First-principles data

| compound | space group | case | theory | remark | result | lab value |
|---|---|---|---|---|---|---|
| AuGaO2 | R3m | - | LDA | - | ⟨vF⟩ 1.293 10⁵ m/s | - |
| Cu2FeGeS4 | I-42m | -1.6% uniaxial strain along [001] | GGA-PBE | not the ground state | lattice constant a 5.363 Å; cell length c 10.40 Å; ρ 4.261 g cm⁻³; nearest-neighbor distance averaged over all atoms 2.296 Å; min. Fe–1NN distance 2.301 Å; maximum first-shell bond length around iron 2.301 Å | unstrained Cu2FeGeS4 (tetragonal, I-42m): a = 5.325 Å, density 4.25 g/cm³ (experimental density) |
| O9Sr3Ti2Zr | No. 123 | - | MACE-MPA-0 (machine-learned potential) | - | enthalpy of formation -3.29 eV/atom | - |
| K2PtCl6-type rubidium hexachlorotitanate(IV) | - | - | LAK | doubtful: it includes the strain energy of another functional's geometry | enthalpy of formation -2.19 eV/atom | formation enthalpy -1767 kJ/mol |
| lanthanum hexaboride | No. 221 | - | GGA-PBE | - | volume per atom 10.2 Å^3/atom | volume 10.26 Å³/atom (diffraction) |
| AsB2GaN2 | No. 156 | on the lattice of GaB2N2P | LDA | - | electronic DOS in a window of about ±0.2 eV centered on the Fermi energy 0.058 states/eV per atom | - |
| BaBeTe2 | No. 166 | - | GGA-PBEsol | - | lowest zone-centre optic mode frequency (negative when imaginary) -131.8 cm^-1 | - |
| SrSi2 | R-3m | - | MACE-MPA-0 (machine-learned potential) | - | G_Hill 37.43 GPa; aggregate Young's modulus Y (VRH) 93.85 GPa; elastic tensor component C11 119.7 GPa; elastic tensor component C12 45.15 GPa; elastic tensor component C13 35.83 GPa; elastic tensor component C33 101.8 GPa | - |
| AlSe2TaTe2 | - | 2D sheet | GGA-PBE | doubtful | work function Φ 4.88 eV | - |
| CdMgO3Zn | No. 8 | at 8 GPa | GGA-PBEsol | - | volume per atom 12.4 Å^3/atom | - |
| CoGa5Sc | No. 123 | - | MACE-MPA-0 (machine-learned potential) | - | volume per atom 16.3 Å^3/atom | - |
| Sb4SeTe5 | C2/m | - | LDA | - | lattice constant a 19.71 Å; cell parameter along the b axis 4.211 Å; cell length c 7.287 Å; ρ 6.660 g cm⁻³; nearest-neighbor distance averaged over all atoms 2.991 Å; β (conventional cell) 97.06 deg | - |
| TiTaN2 | I41/amd | - | GGA-PBE | - | lowest zone-centre optic mode frequency (negative when imaginary) 106.1 cm^-1 | - |
| ordered Cd0.5Hg0.5Se0.5Te0.5 | No. 25 | -1% biaxial strain in the (001) plane | GGA-PBE | - | maximum first-shell bond length around tellurium 2.840 Å; strain component in the direction normal to (001) 1.353 % | - |
| MnNaO8Ti3 | No. 8 | - | PBE+U | - | volume per atom 11.6 Å^3/atom | - |
| nordenskiöldine (B2CaO6Sn) | - | - | GGA-PBEsol | - | lattice constant a 4.877 Å; cell length c 16.06 Å; ρ 4.163 g cm⁻³; nearest-neighbor distance averaged over all atoms 1.549 Å; min. O–1NN distance 1.383 Å; maximum first-shell bond length around oxygen 1.383 Å | a = 4.86, c = 15.95 Å, density 4.2 g/cm³ (nordenskiöldine) |
| ZnY2Se4 | I-42m | - | HSE06@PBE | - | calculated energy gap 2.44 eV | - |
| Ge2SiZr | No. 156 | - | PET-OMat-S (machine-learned potential) | without LO-TO splitting | highest optical phonon frequency at Γ 374 cm^-1 | - |
| ordered LaTa0.5Nb0.5O4 | No. 3 | +0.5% uniaxial strain along [001] | GGA-PBEsol | - | volume per atom 13.6 Å^3/atom | - |
| GaO6Pb2V | No. 123 | - | GGA-PBEsol | doubtful: the k-mesh, or the interpolation on it, may be too coarse | electronic DOS in a window of about ±0.2 eV centered on the Fermi energy 0.062 states/eV per atom | - |
| C2PtRb2 | No. 164 | - | GGA-PBE | - | elastic tensor component C33 297.8 GPa; elastic tensor component C44 5.07 GPa; Poisson's ratio (Hill) 0.301 | - |
| Br5CoCs3 | No. 140 | -1% biaxial strain in the (001) plane | SevenNet-0 (machine-learned potential) | - | E(ε) − E(0) 0.331 meV/atom; avg. in-plane stress (+ = tension) -0.125 GPa | - |
| ordered Ba0.5Sr0.5HfO3 | No. 123 | +2% uniaxial strain along [010], other dimensions held | HSE06 | - | calculated energy gap 5.09 eV | - |
| wurtzite indium(III) antimonide | - | - | SevenNet-l3i5 (machine-learned potential) | - | volume per atom 36.6 Å^3/atom | InSb (F-43m): volume 33.85 Å³/atom (diffraction) |